Computed values

Formula, Space group, System, Functional, Remark, Calculated minimum direct band gap [eV], experiment
orthorhombic Rb2PdO2, "Immm, orthorhombic", "(010)-oriented surface, 6.1 Å film", DFT-LDA, -, 0.347, -
Ca4InSb, P4/mmm, "(101) surface, 12.9 Å film", MS-PBEl, doubtful: the gap is so narrow that the bands may be crossed or inverted, 0.068, -
tetragonal BeZn3Te4, "I-42m, tetragonal", -, HSE, -, 2.672, -
monoclinic In3Ga2As4Sb, "Cm, monoclinic", "(010)-oriented surface, 6.4 Å film", HISS, -, 1.453, -
cubic Sr2RuH6, "Fm-3m, cubic", "(110)-oriented surface, 10.6 Å film", TPSS, -, 2.108, -
monoclinic Sc2Ga3AlN6, "C2/m, monoclinic", "(100)-oriented surface, 4.5 Å film", GGA-PBEsol, -, 0.226, -
monoclinic GeSi5, "P2/c, monoclinic", "(001)-oriented surface, 12.3 Å film, hydrogen-capped", sX-LDA, -, 1.430, -
Ca2SF2, -, "(11-20) film, about 10 Å thick (on the ordered crystal's own axes)", HSEsol, -, 4.010, -
tetragonal BaMgBiH, "P4/nmm, tetragonal", "(100)-oriented surface, 4.7 Å film", GGA-PBEsol, -, 1.202, -
ScIn4N5, -, "(100) film, about 7 Å thick ({310} on the underlying cubic axes), with Ga for the outermost In", HSE, -, 1.431, -
monoclinic In6TeS3Se2, "Cm, monoclinic", -, PBE0@PBE, -, 1.854, -
PbO, Pnma, "sheet, 1 layer", LAK, -, 2.966, "bulk PbO (P4/nmm): smallest direct gap 2.84 eV (300 K, optical absorption)"
rhombohedral barium hafnium sulfide, "R-3c, rhombohedral", "(10-10)-oriented surface, 8.1 Å film", r²SCAN, -, 2.345, -
tetragonal Cs2MgSnTe4, "I-42m, tetragonal", "(100)-oriented surface, 4.5 Å film", HSE, -, 2.417, -
CuAsSe2, -, "(100) thin film, about 8 Å thick (on the ordered crystal's own axes)", HSE, -, 1.191, -
KNa2VO4, -, "(100) thin film, about 14 Å thick (on the ordered crystal's own axes), with Se for the outermost O", HSE, -, 2.637, -
RbScS2, -, "(11-20) thin film, about 10 Å thick, with Na for the outermost Rb", DFT-LDA, -, 1.352, -
trigonal YAgSe2, "P-3m1, trigonal", "(11-20)-oriented surface, 8.0 Å film", GGA-PBEsol, -, 1.550, -
orthorhombic BeCdSe2, "Pmc2_1, orthorhombic", "(010)-oriented surface, 7.0 Å film", HSE, -, 2.837, -
MgCd2O3, Cc, "(010) surface, 15.6 Å film", HSE, -, 2.242, -
trigonal Cd2HgSe2Te, "P3m1, trigonal", "(11-20)-oriented surface, 4.4 Å film", HSE, -, 2.488, -
SnPtO4, I41md, "(110) surface, 9.3 Å film", HISS+SOC, -, 2.842, -
orthorhombic Sc3Ga2N5, "Immm, orthorhombic", "(010)-oriented surface, 8.9 Å film", r²SCAN, -, 1.289, -
orthorhombic Rb2PdSe2, "Immm, orthorhombic", "(100)-oriented surface, 7.6 Å film", DFT-LDA, -, 0.337, -
Cs2TeI4, I4/mmm, "(101) surface, 19.3 Å film", GGA-PBEsol, -, 1.579, -
monoclinic SbP5, "P2_1/m, monoclinic", "(001)-oriented surface, 5.4 Å film", HSE, -, 1.199, -
trigonal InSbSe3, "P3m1, trigonal", "two-dimensional (2D) nanosheet, 3 layers", HSE06+D3, -, 0.795, bulk InSbSe3 (Pnma): band gap 0.92 eV (optical measurement)
tetragonal Pb3SnSe4, "I4/mmm, tetragonal", "(100)-oriented surface, 15.2 Å film", HSE, -, 0.695, -
alpha-sodium vanadium trioxide, -, "(110)-oriented surface, 13.8 Å film", SOGGA, -, 2.970, "bulk NaVO3 (C2/c): band gap 3.1 eV (powder, 295 K, diffuse reflectance)"
trigonal RbLiPbCl6, "P312, trigonal", "(11-20)-oriented surface, 6.6 Å film", HSEsol, -, 3.063, -
monoclinic zirconium oxide, "C2/m, monoclinic", "(010)-oriented surface, 16.3 Å film", r²SCAN, -, 4.272, "bulk ZrO2 (monoclinic, P21/c): smallest direct gap 5.3 eV (electron energy loss spectroscopy)"
hexagonal Ba2Ag2AsSb, "P-6m2, hexagonal", "(11-20)-oriented surface, 9.4 Å film", r²SCAN, -, 0.772, -